formula	symmetry	case	functional	remark	result	lab value
Cu₂B₂S₂TeSe	C2	-	DD-RSH-CAM+SOC	-	calculated energy gap 2.29 eV	-
V₂GaAlO₈	Cm	-	MACE-MPA-0 (machine-learned potential)	-	B0 134 GPa	-
Pt₂Ti₂VS₁₀	P3̄m1	-	r2SCAN+D3(BJ)	-	net magnetization 0.07 μ_B/atom	-
Ir₄Mn₃	I4/mmm	-	GGA-PBEsol	-	calculated energy gap 0.00 eV	-
Ni₃Ru₄Cu	P2/m	-	r²SCAN	-	Hill shear modulus 120.3 GPa; isotropic Young's modulus in the Voigt–Reuss–Hill (VRH) scheme 312.7 GPa; ν (Hill average) 0.300; polycrystalline longitudinal sound velocity 6.228 km s⁻¹; transverse sound velocity vt of the polycrystalline aggregate 3.329 km s⁻¹; elastic Debye temperature θD 479.4 K	-
Al₂CoRu	P4/mmm	on the lattice of FeCoAl2	GGA-PBEsol	-	mean nearest-neighbor separation 2.453 Å; average of the 8 shortest interatomic distances from the Ru site 2.453 Å	-
HfSe2	P42/nmc	-	HSE	-	volume 23.6 Å³ per atom	-
GaAg₂Mn	P4/mmm	-	PET-OMat-S (machine-learned potential)	-	B0 84 GPa	-
Te₂SeSO₈	Cm	+1% uniaxial strain along [010]	GW (G₀W₀@r2SCAN)	-	calculated energy gap 4.50 eV	-
Ti₂SiPTe₂	P4̄m2	-	HSE	-	N(E) within ~0.2 eV of EF 0.252 states/eV per atom	-
Cu₅RhMo₂	Amm2	-	r²SCAN	-	volume 12.9 Å³ per atom	-
AlTa₈P₃	P422	-	LDA	-	N(E) within ~0.4 eV of EF 0.624 states/eV per atom	-
Mo₂As₂P	Imm2	Imm2 order with 30% unlike pairs	r²SCAN	-	volume 17.1 Å³ per atom	-
Al₅Sb₃Se₃	Pmm2	+1.6% uniaxial strain along [010]	r²SCAN	-	hole conductivity effective mass (directional harmonic mean) 0.286 m_e; E_strain 1.650 meV per atom; tension-positive uniaxial stress 1.159 GPa	-
CuTlSe	P6₃/mmc	-	GGA-PBEsol	doubtful: differences from other cells or methods may come from unequal k-meshes, smearings or other settings	Hill shear modulus 19.42 GPa; isotropic Young's modulus in the Voigt–Reuss–Hill (VRH) scheme 51.77 GPa; single-crystal elastic constant C11 103.2 GPa; single-crystal elastic constant C12 66.88 GPa; single-crystal elastic constant C13 30.13 GPa; single-crystal elastic constant C33 53.23 GPa	-
Ni₃GeS₄	Fmm2	-	GGA-PBEsol	-	calculated energy gap 0.00 eV	-
Ag3TlGa2Se6	I-4	-	PET-OMAD-S (machine-learned potential)	-	single-crystal elastic constant C44 21.18 GPa; ν (Hill average) 0.364; polycrystalline longitudinal sound velocity 3.487 km s⁻¹; transverse sound velocity vt of the polycrystalline aggregate 1.611 km s⁻¹; elastic Debye temperature θD 183.2 K	-
Ba3La3YO9	R3	-	r²SCAN	-	volume 19.1 Å³ per atom	-
Zn₄Ru₂La₃	C2/m	-	optB88-vdW	-	E_f -0.33 eV/atom	-
CO₂	P4₂/mnm	at 2 GPa	LDA	-	volume 11.0 Å³ per atom	CO2 (Pa-3) at ambient pressure: volume = 14.82 Å³/atom (150 K, diffraction)
GaInCr₈	P4/m	+4.5% shear strain between [110] and [001]	r2SCAN+SOC	-	N(E) within ~0.2 eV of EF 0.107 states/eV per atom; largest on-site spin moment 2.346 μ_B; largest absolute orbital contribution to an atom's magnetic moment 0.010 μ_B	-
Zn2Ge3	C2/m	-	PET-OMat-S (machine-learned potential)	-	Hill shear modulus 13.46 GPa; isotropic Young's modulus in the Voigt–Reuss–Hill (VRH) scheme 37.63 GPa; ν (Hill average) 0.397; polycrystalline longitudinal sound velocity 3.546 km s⁻¹; transverse sound velocity vt of the polycrystalline aggregate 1.464 km s⁻¹; elastic Debye temperature θD 186.7 K	-
Ni₃CoHf₄Ge₄	I4̄2m	-	GAM	-	N(E) within ~0.4 eV of EF 0.625 states/eV per atom	-
SrS₃	Aea2	+2.4% biaxial strain in the (001) plane	HSE	-	calculated energy gap 2.20 eV	-
In₂ZnZr₃	P4/mmm	-	PET-MAD-S 1.6 (machine-learned potential)	-	single-crystal elastic constant C44 61.62 GPa; ν (Hill average) 0.338; polycrystalline longitudinal sound velocity 4.147 km s⁻¹; transverse sound velocity vt of the polycrystalline aggregate 2.053 km s⁻¹; elastic Debye temperature θD 249.8 K	-
C₅H₁₃Cl₃N₂Zn	P2₁	-	DD-r2SCANH	-	calculated smallest valence-to-conduction band gap at the same k-point 8.750 eV	-
Rh2BiAsS2	P21	-	PET-OMat-S (machine-learned potential)	-	Hill shear modulus 63.86 GPa; isotropic Young's modulus in the Voigt–Reuss–Hill (VRH) scheme 162.2 GPa; ν (Hill average) 0.270; polycrystalline longitudinal sound velocity 4.930 km s⁻¹; transverse sound velocity vt of the polycrystalline aggregate 2.768 km s⁻¹; elastic Debye temperature θD 347.4 K	-
AlPt	R3̄m	on the lattice of PtCu	SevenNet-l3i5 (machine-learned potential)	-	Hill shear modulus 61.87 GPa; isotropic Young's modulus in the Voigt–Reuss–Hill (VRH) scheme 172.3 GPa; single-crystal elastic constant C11 447.9 GPa; single-crystal elastic constant C12 290.8 GPa; single-crystal elastic constant C13 149.0 GPa; single-crystal elastic constant C33 382.1 GPa	-
Ni₇Nb	Fm3̄m	-	GGA-PBEsol	-	N(E) within ~0.2 eV of EF 1.274 states/eV per atom; spin polarisation near the Fermi level -22.62 %; largest on-site spin moment 0.336 μ_B	-
NbScCa₂O₆	Fm3̄m	on the lattice of Sr2ScNbO6	HSE06+BSE	-	lowest direct exciton binding energy 0.502 eV; BSE refractive index at 589 nm 2.283	-
Pb4MgS3Se2	I4mm	+3% shear strain between [100] and [001]	r²SCAN	doubtful: the cells may differ in a second way, such as a distortion that only some of them made, so their differences needn't come from the stated change	calculated smallest valence-to-conduction band gap at the same k-point 0.963 eV	-
Cu4In2Al2S6TeSe	P1	-	r2SCAN0	-	calculated smallest valence-to-conduction band gap at the same k-point 2.786 eV	-